Simulation summary

compound; symmetry; measured; functional; remark; cell volume per atom [Å^3/atom]
Fe3Pt6MnNi2; No. 12; -; HSE12s; not the ground state; 14.7
CuAgC8N6; Cm; -; rev-vdW-DF2; -; 14.6
HfZr2Se3Te3; No. 8; -; r2SCAN+D3(BJ); -; 28.5
RuIr2Cu2Al4; I-4m2; -; r2SCAN; -; 15.8
MoMnCo6; Amm2; -; MACE-MPA-0 (machine-learned potential); -; 11.4
UAsS; No. 139; UAsS (P4/nmm): volume = 20.41 Å³/atom (diffraction); r2SCAN; doubtful; 21.5
Sc4Rh2AuCu; No. 166; -; PET-MAD-S 1.6 (machine-learned potential); -; 17.3
BaCu2Ga5; No. 71; -; PBEsol; -; 18.3
Nb4GeC2Sb; No. 187; -; r2SCAN; -; 15.2
Pb4GeTe5; I4; -; HSE06; -; 33.4
MnRe5Cd2Ge4; Cmmm; -; r2SCAN+rVV10; not the ground state; 17.7
PdNiGe2; No. 11; -; MACE-MPA-0 (machine-learned potential); -; 15.1
MgCuP; No. 129; -; HSE06; -; 15.1
RuCoAl2; P4/mmm; -; PBEsol; -; 12.3
Ag2SnSe3; No. 44; -; r2SCAN; -; 27.8
SrCaCd2P3; No. 8; -; HSE06; -; 23.5
HfTiSnS6; No. 146; -; PET-OMat-S+D3(BJ) (machine-learned potential); -; 20.9
Mg2Hg4S2TeSe3; No. 1; -; r2SCAN; -; 28.1
MgGa2SiN4; No. 121; -; r2SCAN; -; 10.9
hcp Ag; P63/mmc; volume = 17.81 Å³/atom (diffraction); SCC-DFTB (tight binding); -; 19.3
SrPdMnGe2; No. 119; -; PET-OMat-S (machine-learned potential); -; 19.1
NiGaSn2O6; R3; -; vdW-DF2; -; 12.6
TaMoAs2; No. 164; -; r2SCAN; -; 16.7
Nb8Ru; No. 139; -; r2SCAN; -; 17.4
KTlHgSnTe4; No. 23; -; r2SCAN; -; 34.4
Ga6P5Sb; No. 8; -; PBEsol; -; 21.4
CaRuO3; Cmcm; CaRuO3 (Pnma): volume = 11.29 Å³/atom (diffraction); PBEsol; -; 10.9
Na2Li2SrP2; No. 166; -; r2SCAN; -; 20.9
V3WMn4; Pmmm; -; PBEsol; -; 12.0
RbInPo; No. 63; -; LDA; -; 38.9
Ca2Ag2Al5Ga; Amm2; -; PBEsol; -; 20.0
Mn4Al4SiGe3; No. 107; -; PET-OMat-S (machine-learned potential); -; 14.6